amorphous In-Ga-O with In:Ga = 1:2, Ga atom (bonded to 5 O; 3.61 Å from the defect) at an O vacancy (charge 0; the missing O was bonded to 1 In and 3 Ga; nearest metals In at 1.8 Å, Ga at 1.9 Å, Ga at 2.3 Å, Ga at 2.3 Å and Ga at 3.2 Å) by HSE06 on r2SCAN geometries (remark: such values missed their lab check; a learned potential made the glass) → ⁷¹Ga QCC (C_Q) -19.6 MHz
amorphous Ta2O5 with 4.7 OH per nm², bis(ethylcyclopentadienyl)ruthenium adsorbed on a full inhibitor layer of butylphosphonic acid (bound by BuPO3H2 + OH* → PC4H10O3* + H2O; 4.7 per nm²), 1.27 nm² cell by r2SCAN+rVV10 (remark: not checked against measurements; one patch of a glass that a learned potential made; the slab has a lower form) → E_ads of the molecule (negative = bound) -0.73 eV
bixbyite diindium trioxide, substitutional Cu on the In site (Cu_In), charge 0, spin 1, on the In site with 6 O at a mean 2.18 Å, about S6 symmetry, nucleus: Cu with 6 O at 2.05 to 2.06 Å, part of the defect and with the most spin by HSE06 hybrid DFT (remark: transition-metal guests' couplings missed their lab check; much of the isotropic part may be the PAW potential's error; the orbital term is left out, and may be large) → ⁶³Cu isotropic hyperfine constant -301 MHz
surface dissociation step CHCC* + * → CCC* + H* on Al/Co-terminated CoAl(110) by optB88-vdW//rev-vdW-DF2 (remark: the same calculation in rev-vdW-DF2 missed its lab check; the program warned about an electronic state) → activation energy from the adsorbed reactant 0.75 eV
amorphous Ga2O3, Ga atom (bonded to 4 O; 3.60 Å from the defect) at an O vacancy holding one H (charge -1; as H on metal; the missing O was bonded to 3 Ga; nearest metals Ga at 1.7 Å, Ga at 1.9 Å, Ga at 2.2 Å, Ga at 2.7 Å and Ga at 3.2 Å) by HSE06 on r2SCAN geometries (remark: such values missed their lab check; a learned potential made the glass; metals trap two of the electrons, and in HSE06 such forms are almost never as stable as charge +1) → ⁷¹Ga QCC (C_Q) 4.2 MHz
F solute at the Σ5 (310)[001] STGB in bcc W, solute concentration per unit boundary area: 1.26 nm⁻² by GGA-PBEsol (remark: the same calculation in r2SCAN missed its lab check) → most negative segregation energy among the sites, from the most stable site in bulk W (negative = attractive) -2.78 eV
monoclinic hafnium(IV) oxide [P21/c, monoclinic], substitutional F on the O site paired with substitutional Ti on the Hf site (F_O–Ti_Hf), lowest-energy configuration for each charge state by HSE06 hybrid DFT (remark: not checked against measurements) → charge-state -1 relaxation volume, Fermi level pinned to the valence band edge 2.7 Å3, relaxation volume (charge state -1, electron reservoir at the CBM) 2.6 Å3
dissociative electron ionisation of an isolated GeH3(CF3) molecule into GeH3⁺, neutral CF3 and 2 outgoing electrons by B2GP-PLYP-D3(BJ)//ωB97X-D3(BJ) (remark: not checked against measurements) → Eth (thermochemical, 0 K) 11.14 eV
rock-salt zirconium(III) nitride by GGA-PBEsol (remark: not checked against measurements) → λ 0.681, transport lambda from the Eliashberg transport spectral function, 2∫α²_trF(ω)/ω dω 0.896, logarithmically averaged phonon energy ħω_log 32.2 meV [expt.: electron–phonon coupling constant = 0.627 (by McMillan's formula from the critical temperature)]
amorphous Ga-Zn oxide (Ga:Zn = 1:2), H atom (neighbours Zn at 1.62 Å (which has 4 O), Zn at 1.69 Å (3 O); nearest O at 2.20 and 2.65 Å) at interstitial H (charge 0; as H on metal; nearest metals Zn at 1.6 Å, Zn at 1.7 Å, Ga at 2.6 Å, Zn at 2.7 Å and Zn at 2.9 Å) by LAK on r2SCAN geometries (remark: a learned potential made the glass; the structure isn't a minimum in HSE06; this form is never the stable one in HSE06) → s-orbital spin population in the atom's PAW sphere 0.071 electrons
rhombohedral Bi3Se4 [R-3m, rhombohedral], r2SCAN lattice parameters and atomic positions by LAK (remark: without dispersion, so weakly bound layers or chains may lie too far apart) → resistivity–mean free path product for transport along a, constant-λ approximation 24.2 ×10⁻¹⁶ Ω m², c-axis ρ₀λ figure of merit in the constant-mean-free-path approximation 100 ×10⁻¹⁶ Ω m², ρλ product (constant mean free path, from the direction-averaged conductivity) 32.4 ×10⁻¹⁶ Ω m²
amorphous In-Zn-O with In:Zn = 1:1, O atom (bonded to 1 In and 4 Zn at 1.94 to 2.36 Å), sample 3, generated by quenching, no defect introduced by LAK on r2SCAN geometries (remark: such values missed their lab check; a learned potential made the glass) → C_Q (e²qQ/h) of ¹⁷O 3.04 MHz
hydroxylated monoclinic ZrO2(-111), with 4.5 bridging OH per nm², C atom (bonded to 3 H and N; one of 4 alike) of intact adsorbed SiMe2(NMe2)2, coverage 0.75 per nm² by PBEsol ΔSCF on r2SCAN+rVV10 geometries (remark: not checked against measurements; a bond of the surface opens) → change in C 1s binding energy from that of C bonded to one N and 3 H in bis(dimethylamino)dimethylsilane vapour -0.60 eV
amorphous In-Ga-Zn-O (In:Ga:Zn = 1:3:6), O atom (bonded to 1 Ga and 2 Zn; to 1 Ga and 3 Zn without the defect; 2.97 Å from the defect) at interstitial H (charge +1; as a hydroxyl; nearest metals Zn at 2.5 Å, Zn at 2.7 Å, In at 2.7 Å, Zn at 2.7 Å and Ga at 2.8 Å) by r2SCAN meta-GGA (remark: such values missed their lab check; a learned potential made the glass; includes a lasting rearrangement of the glass) → C_Q (e²qQ/h) of ¹⁷O 3.82 MHz, ηQ 0.81
pristine rhodium (111) substrate, Cl atom (bonded to B, and to Rh of the surface; one of 3 alike) of intact adsorbed BCl3, areal coverage of 1.01 per square nanometer by r2SCAN+rVV10 (remark: at best metastable, as a reacted form is lower) → length of the Cl–B bond 1.89 Å, d(Cl–Rh_surf) 2.54 Å, height along the surface normal, measured from the adsorbate-free slab's topmost heavy atom 2.5 Å
gas-phase dissociation Ru(EtCp)Me(CO)2⁻ → Ru(EtCp)(CO)2 + CH3⁻ by ωB97M-V//ωB97X-D3(BJ) (remark: not checked against measurements) → energy change on dissociation at 0 K 2.34 eV
MoI3 surface species on an MoSi2(112) slab (tetragonal, Si-terminated) by rev-vdW-DF2 (remark: this method missed its lab check on binding energies) → G_ads (harmonic), 10 Pa, 200 °C -4.07 eV, G_ads (harmonic), 10 Pa, 300 °C -3.77 eV, G_ads (harmonic), 10 Pa, 400 °C -3.47 eV
amorphous InGaZnO4, O atom (bonded to 1 In, 1 Ga and 2 Zn; 2.86 Å from the defect) at an O vacancy holding two H (charge 0; as two H on metals; the missing O was bonded to 3 In and 1 Zn; nearest metals In at 2.1 Å, In at 2.3 Å, Zn at 2.3 Å, In at 2.4 Å and Zn at 2.9 Å) by HSE06 on r2SCAN geometries (remark: such values missed their lab check; a learned potential made the glass; includes a lasting rearrangement of the glass) → C_Q (e²qQ/h) of ¹⁷O 4.05 MHz
zinc-blende GaSb [F-43m], H on Sb's site, charge -2, H relaxed off the site, like an interstitial beside a vacancy, no free-carrier scattering by HSE06 (partly with r2SCAN force constants) + T-matrix and Boltzmann transport (remark: the same calculation in r2SCAN missed its lab check on dopants that give free carriers; the defect's scattering is probably a little low; rough, as it's largely extrapolated to long waves; from a small supercell, whose images affect the defect strongly; rough, as an atom is too loosely held to be harmonic) → phonon thermal conductivity at 300 K and a defect density of 1 × 10²¹ cm⁻³ 2.78 W m-1 K-1
HCl/SnO2(110) (rutile, 7.0 molecules nm⁻² adsorbed on the clean surface), 1.29 nm² slab cell by RPBE//r2SCAN+rVV10 (remark: a rebuilt layer, which a real surface needn't reach; sensitive to the slab's thickness) → change in the vacuum level from the unmodified surface, with potentials aligned deep in the slab 0.47 eV
B3 aluminium arsenide, H interstitial (H_i), charge state -1, free-carrier scattering neglected, defect concentration 1 × 10²⁰ cm⁻³ by HSE06 (partly with r2SCAN force constants) + T-matrix and Boltzmann transport (remark: the same calculation in r2SCAN missed its lab check on dopants that give free carriers; the defect's scattering is probably a little low) → decrease in the lattice contribution to the thermal conductivity at 300 K 59 %, increase in inverse thermal conductivity at 300 K 14 m K/kW
gas-phase dissociative ionization e⁻ + Hf(OMe)4(NCMe) → Hf(OMe)3(NCMe)⁺ + OCH3 + 2 e⁻, NCMe: acetonitrile by PBE0-D3(BJ)//ωB97X-D3(BJ) (remark: not checked against measurements) → Eth (thermochemical, 0 K) 8.64 eV
wurtzite AlN [P63mc], N on Al's site, charge -1, spin 1/2, about Cs symmetry, nucleus: Al with 4 N at 1.85 to 1.92 Å, 2.98 Å from the atom with the most spin, mean of 2 alike by DD-PBE0 on HSE06 geometries (remark: the isotropic part lacks core polarization) → a_iso(²⁷Al) -4.18 MHz, ²⁷Al anisotropic hyperfine constant b (A∥ = a + 2b) 0.67 MHz
gas-phase ion-pair formation e⁻ + ZrF4(SMe2) → ZrF3(SMe2)⁺ + F⁻ + e⁻ by PBE0-D3(BJ)//ωB97X-D3(BJ) (remark: not checked against measurements) → Eth (thermochemical, 0 K) 9.15 eV